{"formula": "Co2GeSi", "sg": "P21", "xc": "LAK", "computed VBM–CBM gap [eV]": 0.00}
{"formula": "Cu2O", "sg": "Pn-3m", "case": "(111) surface, 9.8 Å film", "xc": "HSE03", "computed VBM–CBM gap [eV]": 1.65, "experiment": "bulk Cu2O (Pn-3m): band gap = 2.1 eV (direct)"}
{"formula": "(010)-oriented anticotunnite Na2S surface", "case": "film 8.6 angstroms in thickness", "xc": "hybrid DFT (HSE06)", "computed VBM–CBM gap [eV]": 2.76}
{"formula": "CoFe", "case": "(110) film, roughly 12 Å in thickness, outermost Fe sites occupied by Ru", "xc": "DFT (r2SCAN)", "computed VBM–CBM gap [eV]": 0.00}
{"formula": "(110)-oriented CoNbO4 surface", "sg": "C2/m", "case": "film 10.8 angstroms in thickness", "xc": "DFT (PBEsol)", "computed VBM–CBM gap [eV]": 0.18}
{"formula": "(10-10)-oriented hexagonal CdTe surface", "sg": "P63mc", "case": "film 7.9 angstroms in thickness", "xc": "DFT-LDA", "computed VBM–CBM gap [eV]": 1.33, "experiment": "CdTe (P63mc): band gap = 1.47 eV (film, UV-Vis absorption)"}
{"formula": "GeBiSbTe4", "sg": "R3m", "xc": "DFT-LDA", "computed VBM–CBM gap [eV]": 0.33, "experiment": "GeBiSbTe4 (trigonal, R-3m): band gap = 0.2 eV"}
{"formula": "(11-20)-oriented ordered ZnS0.5Se0.5 surface", "sg": "R3m", "case": "film 7.8 angstroms in thickness", "xc": "hybrid DFT (HSE06)", "computed VBM–CBM gap [eV]": 3.35}
{"formula": "(110)-oriented LaTaN2O surface", "sg": "Fmmm", "case": "film 8.4 angstroms in thickness", "xc": "WC", "computed VBM–CBM gap [eV]": 1.09, "experiment": "bulk LaTaN2O (perovskite): optical gap = 2.0 eV (powder, from absorption onset wavelength, diffuse reflectance)"}
{"formula": "(110)-oriented Li2AgPb surface", "sg": "F-43m", "case": "film 9.4 angstroms in thickness", "xc": "DFT-LDA", "computed VBM–CBM gap [eV]": 0.00}
{"formula": "AgCuS", "sg": "Cmcm", "case": "(100) surface, 5.8 Å film", "xc": "DFT (PBEsol)", "computed VBM–CBM gap [eV]": 1.64, "experiment": "bulk AgCuS (room-temperature orthorhombic (beta), Cmc21): band gap = 0.9 eV (optical diffuse reflectance)"}
{"formula": "HgZnTe2", "sg": "R3m", "case": "(11-20) surface, 8.9 Å film", "xc": "hybrid DFT (HSE06)", "computed VBM–CBM gap [eV]": 1.83}